DFT results

tantalum niobium nitride (TaNbN<sub>2</sub>) in Imm2, +1.5% (001) biaxial strain / HSE06@PBE / calculated energy gap 1.01 eV
indium gallium aluminum oxide (InGa<sub>2</sub>AlO<sub>6</sub>) in R3 / MS2 / calculated lowest direct band-gap energy E<sub>dir</sub> 2.976 eV
indium scandium aluminum nitride (InSc<sub>5</sub>Al<sub>2</sub>N<sub>8</sub>) in I-4m2 / PET-OMat-S (machine-learned potential) / incompressibility 145 GPa
Pt<sub>3</sub>Ni<sub>3</sub>Sn<sub>2</sub> intermetallic in P-4m2, -0.8% axial strain in the [110] direction / DFT (PBEsol) / atomic volume 14.3 Å³/atom
CHf<sub>2</sub>N<sub>3</sub>Ti<sub>2</sub> in R3m / DFT (LDA) / near-Fermi-level density of states (DOS, window half-width ≈ 0.2 eV) 0.332 states/eV per atom
2H-niobium diselenide, +0.5% (0001) biaxial strain / GFN1-xTB (tight binding) (remark: doubtful: it relaxed to a cell whose proportions differ from the given one's by over 8%) / calculated energy gap 0.00 eV [measured: unstrained NbSe2 (2H, P63/mmc): band gap 0 eV (a metal, no gap)]
rock-salt InN in Fm-3m / DFT (PBEsol) / atomic volume 12.5 Å³/atom [measured: InN (P63mc): volume 15.39 Å³/atom (diffraction)]
YInAl2N4 in Pmmm / MACE-MPA-0 (machine-learned potential) (remark: without LO-TO splitting) / ω<sub>max</sub>(Γ) 671 cm-1
tantalum vanadium sulfide (TaVS<sub>5</sub>) in C2/m / PET-MAD-S 1.6 (machine-learned potential) (remark: without LO-TO splitting) / ω<sub>max</sub>(Γ) 508 cm-1
rock-salt rubidium bromide, +1.5% (110) biaxial strain / DFT (PBE) / directionally averaged hole effective mass (harmonic mean) 1.678 m_e / elastic strain energy 1.162 meV/atom / direction-averaged in-plane stress σ<sub>ip</sub> (positive for tension) 0.305 GPa
orthorhombic ruthenium diboride, +1.6% (001) biaxial strain / DFT (PBEsol) / min. optical phonon freq. at Γ (imag. as negative) 132.9 cm-1
CdGe<sub>2</sub>O<sub>6</sub>Zn in R3 / WC / electron effective mass m* 0.19 m_e
magnesium zinc oxide (MgZnO<sub>2</sub>) in R-3m, +1.2% axial strain in the [0001] direction / DFT (PBEsol) / calculated lowest direct band-gap energy E<sub>dir</sub> 2.586 eV [measured: MgZnO2 (alloy, P63mc): band gap 4.5 eV (film)]
tungsten disulfide, nanosheet / DFT (PBE) / electron affinity (EA) 3.87 eV
rhombohedral Sb in R-3m, +2.4% biaxial strain in the (0001) plane / DFT (PBE) / atomic volume 32.5 Å³/atom [measured: unstrained Sb (R-3m): volume 30.20 Å³/atom (diffraction)]
RuIr2Co in C2/m, -1.6% biaxial strain in the (001) plane / WC / near-Fermi-level density of states (DOS, window half-width ≈ 0.2 eV) 1.171 states/eV per atom / mean Fermi velocity ⟨v<sub>F</sub>⟩ 4.179 10⁵ m/s / degree of spin polarisation around E<sub>F</sub> -2.71 % / maximum spin magnetic moment on a single atom 1.012 μ_B